## trigonal MgIn2HfO6 [P-3m1]
DFT (PBEsol) results
electron effective mass: 0.29 m_e

## rhombohedral FeF3
DFT (PBE) results
remark: not the ground state
magnetic moment: 1.25 μB/atom

## Li2ZrF6 [P-31m], -0.5% biaxial strain in the (0001) plane
SCAN results
remark: doubtful
hole mass (harmonic mean over directions): 4.126 m_e

## trigonal Zn2Cl3Br [P3m1]
GW (G0W0@PBE) results
calculated smallest direct gap: 4.929 eV

## rhombohedral CaCdC2O6 [R-3]
DFT (PBEsol) results
calculated smallest direct gap: 4.425 eV

## Ga4Se3S, sheet
HSE06@PBE results
remark: doubtful
ionization potential: 6.28 eV

## rock-salt SiC [Fm-3m], +3% biaxial strain parallel to (001)
PET-MAD-S 1.6 (machine-learned potential) results
remark: without LO-TO splitting
highest zone-center phonon: 535 cm-1
observed: unstrained SiC (3C (zinc blende), F-43m): highest zone-centre phonon = 797.5 cm⁻¹ (292 K, FTIR reflectance)

## GeSc2Te4 [R3m]
DFT-LDA results
density of states within about 0.2 eV of the Fermi level: 0.229 states/eV per atom

## trigonal InGa2Al3P6 [P31m]
PBE+D3 results
formation energy: -0.50 eV/atom

## tetragonal CdP2 [I4_122], [110]–[001] shear strain: +3%
DFT (PBEsol) results
electron effective mass: 0.30 m_e

## hexagonal Ge3Hf3N8 [P-6]
rSCAN results
hole mass (harmonic mean over directions): 1.367 m_e

## tetragonal BaSrHf2O6 [P4/mmm]
DFT (PBEsol) results
remark: doubtful
mean distance to the nearest neighbour: 2.234 Å
mean distance from the Hf site to its 6 nearest neighbours: 2.071 Å

## orthorhombic RuCoPtSi6 [Imm2], under biaxial strain of +1.5% in the (100) plane, other dimensions fixed
DFT-LDA results
density of states within about 0.2 eV of the Fermi level: 0.269 states/eV per atom

## rhombohedral Zr2Nb3N5 [R-3m]
DFT (PBE) results
volume: 11.3 Å³/atom

## beta1-NiZn
DFT (PBE) results
density of states within about 0.2 eV of the Fermi level: 0.312 states/eV per atom
mean Fermi velocity: 7.254 10⁵ m/s

## tetragonal BaTiO3 [P4mm], +2% biaxial strain parallel to (110)
BLYP results
remark: doubtful: it relaxed to a cell whose proportions differ from the given one's by over 8%
volume: 14.9 Å³/atom
observed: unstrained BaTiO3 (P4mm): volume = 12.86 Å³/atom (diffraction)